## Mg2H2O3, isolated sheet, biaxially strained in plane by +3%
DFT (PBE) results
electron affinity: 1.17 eV

## SnCdPCl [P3m1]
DFT-LDA results
formation energy: -0.19 eV/atom

## HfLi8O6 [R-3], +1.6% biaxial strain parallel to (0001)
DFT (PBEsol) results
energy relative to the unstrained cell: 2.656 meV/atom
mean in-plane stress, positive in tension: 3.143 GPa

## WP [P-6m2]
optB88-vdW results
volume: 14.8 Å³/atom
measured: WP (Pnma): volume = 14.39 Å³/atom (diffraction)

## Co2Na2SeO6 [C2/m]
r2SCAN meta-GGA results
net magnetic moment: 0.00 μB/atom

## BiO2 [P42/mnm], +3.6% uniaxial deformation along [001]
DFT (PBEsol) results
density of states within about 0.2 eV of the Fermi level: 0.366 states/eV per atom
energy relative to the unstrained cell: 9.545 meV/atom
uniaxial stress, positive in tension: 5.718 GPa

## InSn [Imma]
DFT (PBEsol) results
volume: 25.8 Å³/atom

## AlInAg2O4 [P-1], P-1-type ordering
DFT (PBE) results
energy relative to the C2/m order: -12.17 meV/atom